According to DFT (r2SCAN), Ag1 Pd3 S4 [No. 65] has a volume of 20 Å³ per atom.

According to DFT (r2SCAN), Co2 Pd2 Pt1 [No. 123] has a volume of 14 Å³ per atom.

According to DFT (r2SCAN), Ir2 Mo1 Os1 [No. 63] has a volume of 14 Å³ per atom.

At the r²SCAN+rVV10 level, Ga1 Ge1 Ni4 Si2 [No. 6] shows a volume of 12 Å³ per atom.

At the DFT (r2SCAN) level, NaVB2O6 [Cmc21] shows a volume of 15 Å³ per atom.

At the DFT (r2SCAN) level, Cd31CmPTe23S8 [No. 8] shows a volume of 32 Å³ per atom.

According to DFT (r2SCAN), CaInGaO4 [Pnma] has a volume of 14 Å³ per atom.

At the B3LYP level, Ca27SiC26Se9 [P3m1] shows a volume of 20 Å³ per atom.

According to r²SCAN+rVV10, S28 Ti15 [No. 150] has a volume of 20 Å³ per atom.

According to DFT (r2SCAN), lead dioxide [No. 2] has a volume of 15 Å³ per atom. When PbO2 (P42/mnm) is measured, the volume is 13.88 Å³/atom (diffraction).

At the DFT (r2SCAN) level, O1 Se2 Y2 [No. 62] shows a volume of 22 Å³ per atom.

At the r²SCAN+rVV10 level, ordered WTe0.5Se1.5 [No. 194] shows a volume of 22 Å³ per atom.